{"formula": "alpha-cristobalite SiO2", "sg": "P41212", "case": "neutral O vacancy, 24-atom cell", "xc": "HSE06@PBE", "theoretical largest eigenvalue gap in the neighborhood of the Fermi level [eV]": 6.971, "theoretical occupied-unoccupied gap [eV]": 6.971, "measured": "undoped SiO2 (phase not stated): band gap = 9.0 eV (indirect)"}
{"formula": "ScSbSe2Te", "sg": "R3m", "xc": "PBE+D3(BJ)", "mean density of states in a window of roughly ±0.4 eV centred on E_F [states/eV per atom]": 0.193}
{"formula": "InAlGaN₃", "sg": "Cm", "xc": "PET-OMat-S+D3(BJ) (machine-learned potential)", "V/N [A^3/atom]": 12.4}
{"formula": "BiSbSe2Te", "sg": "R3m", "xc": "PBEsol+D3(BJ)", "theoretical minimum vertical band gap [eV]": 0.208, "measured": "BiSbSe2Te (alloy, R-3m): band gap = 0.26 eV (5 K, onset of infrared transmittance)"}
{"formula": "InGa₄As₅", "sg": "Imm2", "case": "(100) surface, 8.3 Å thick film", "xc": "HSE06", "theoretical band gap [eV]": 1.71, "measured": "Ga0.8In0.2As (alloy, F-43m): band gap = 1.13 eV (film, 300 K, direct; epitaxial single crystal on (100) GaAs, n = 1e17-1e18 cm-3, electroreflectance)"}
{"formula": "Al3GaP3As", "sg": "Cm", "xc": "PBEsol", "maximum phonon frequency at Γ (simulation cell) [cm^-1]": 433.5, "mixing energy relative to Ga₄P₃As and Al₄P₃As in the Cm structure [meV/atom]": 5.970}
{"formula": "TiGeSi2C2Sn2", "sg": "P3m1", "xc": "r2SCAN", "heat of formation [eV/atom]": 0.53}
{"formula": "IrCuAl₄", "sg": "I422", "case": "(100) surface, 6.1 Å thick film", "xc": "PBE", "mean nearest-neighbour distance [Å]": 2.474, "slab thickness between the outermost nuclei [Å]": 5.069, "shortest interatomic distance [Å]": 2.448}
{"formula": "diamond-cubic Ge", "sg": "Fd3̄m", "case": "(111) surface, 16.4 Å thick hydrogen-passivated film", "xc": "r2SCAN", "electron affinity (EA) [eV]": 3.94}
{"formula": "SnGeSi₄", "sg": "P3m1", "case": "Al-for-Si substitution (next to 4 Si), substitution level 1/16", "xc": "r2SCAN", "cell parameter a [Å]": 4.010, "c-axis lattice parameter [Å]": 9.904, "⟨d_NN⟩ (dopant site, 4-fold coordination) [Å]": 2.449, "change in average atomic volume [%]": 0.830}
{"formula": "Co₃Pd₂", "case": "slab cut parallel to the (001) plane, film thickness ~8 Å, {210}-oriented with respect to the parent cubic axes, Ni in place of the outermost Pd", "xc": "PBEsol", "mean nearest-neighbour distance [Å]": 2.358, "distance between the outermost atomic planes [Å]": 6.693, "separation between a replacement atom and the closest atom in the rest of the thin film [Å]": 2.288}
{"formula": "Hf₂Si", "sg": "I4/mcm", "case": "(101) surface, 14.0 Å thick film", "xc": "PBEsol", "mean density of states in a window of roughly ±0.2 eV centred on E_F [states/eV per atom]": 0.568}
{"formula": "HfTe₂", "sg": "P3̄m1", "case": "ultrathin sheet, 1-layer", "xc": "PBE+D3(BJ)", "cleavage energy [J m-2]": 0.51}
{"formula": "InGa₃Se₄", "sg": "P2₁/m", "case": "neutral In vacancy defect, 32-atom cell, μ_i = μ_i(pure element)", "xc": "MACE-MPA-0+D3(BJ) (machine-learned potential)", "energy of formation [eV]": 2.13}
{"formula": "TaMo3S6Te2", "sg": "P-6m2", "case": "neutral S vacancy (site 2 of 3), 36-atom cell", "xc": "PBE+D3(BJ)", "mean density of states in a window of roughly ±0.4 eV centred on E_F [states/eV per atom]": 0.207}
{"formula": "GeSi11", "sg": "Pmm2", "case": "neutral Si vacancy (site 6 of 7), 24-atom cell, Ge-rich", "xc": "PET-OMat-S (machine-learned potential)", "energy of formation [eV]": 3.57}
{"formula": "Ga₃Al₂NP₄", "sg": "R3m", "case": "(112̄0) surface, 7.5 Å thick film", "xc": "PBE", "electron affinity (EA) [eV]": 4.08}
{"formula": "ScGaAl₂O₆", "sg": "R3", "xc": "PBEsol", "shear sound speed (polycrystalline) [km/s]": 4.864, "θ_D^el [K]": 762.3}
{"formula": "Zn₂SeS", "sg": "P4̄m2", "xc": "PBEsol", "Hill shear modulus [GPa]": 30.91, "Young's modulus (Voigt–Reuss–Hill average) [GPa]": 81.05, "C11 [GPa]": 121.9, "C12 [GPa]": 34.22, "C13 [GPa]": 58.60, "C33 [GPa]": 97.52}
{"formula": "thortveitite-type Cd₂As₂O₇", "case": "(110) surface, 16.4 Å thick film", "xc": "HSE06@PBE", "VBM depth below vacuum [eV]": 8.51}
{"formula": "HfTi₂N₃", "sg": "Immm", "case": "(010) surface, 8.7 Å thick film", "xc": "PET-OMAD-S (machine-learned potential)", "surface energy [J m-2]": 1.38}
{"formula": "SnGe", "sg": "P3m1", "case": "Bi-for-Ge substitution (next to 4 Ge), substitution level 1/12", "xc": "optB88-vdW", "mean density of states in a window of roughly ±0.4 eV centred on E_F [states/eV per atom]": 0.192}
{"formula": "ZrTi₃Te₄P₂", "case": "ultrathin sheet", "xc": "PBEsol", "mean density of states in a window of roughly ±0.4 eV centred on E_F [states/eV per atom]": 0.464}
{"formula": "MgZn4S5", "sg": "R3m", "xc": "LDA", "bulk modulus K [GPa]": 80}
{"formula": "scrutinyite-type SnO₂", "xc": "r2SCAN", "heat of formation [eV/atom]": -1.85, "measured": "SnO2 (P42/mnm): formation enthalpy = -577.6 kJ/mol (298 K)"}
{"formula": "Ta₁₀NbV", "sg": "C2/m", "xc": "PET-OMAD-S (machine-learned potential)", "V/N [A^3/atom]": 17.3}
{"formula": "Mg₅S₄Se", "sg": "R3m", "case": "(112̄0) surface, 6.0 Å thick film", "xc": "HSE06", "theoretical minimum vertical band gap [eV]": 3.912}
{"formula": "MgCdTe₂", "sg": "P3m1", "case": "neutral Mg vacancy defect, 36-atom cell, μ_i = μ_i(pure element)", "xc": "PBEsol", "energy of formation [eV]": 3.73}
{"formula": "GaTe", "sg": "R3m", "xc": "optB88-vdW", "V/N [A^3/atom]": 31.9, "measured": "GaTe (C2/m): volume = 29.94 Å³/atom (diffraction)"}
{"formula": "W₄S₅Se₃", "sg": "P3m1", "case": "vanadium-for-W substitution (site 4 of 4), substitution level 1/12", "xc": "PBE+D3(BJ)", "energy of substitution [eV]": -0.17}
{"formula": "Nb", "sg": "Im3̄m", "case": "Hf on a lattice site, substitution level 1/32", "xc": "PBEsol", "remark": "doubtful", "mean density of states in a window of roughly ±0.4 eV centred on E_F [states/eV per atom]": 1.366}
{"formula": "Te-I", "case": "(0001) surface, 9.9 Å thick film", "xc": "LDA", "vacuum work function [eV]": 4.56, "measured": "Te (hexagonal, P3121): work function = 4.95 eV"}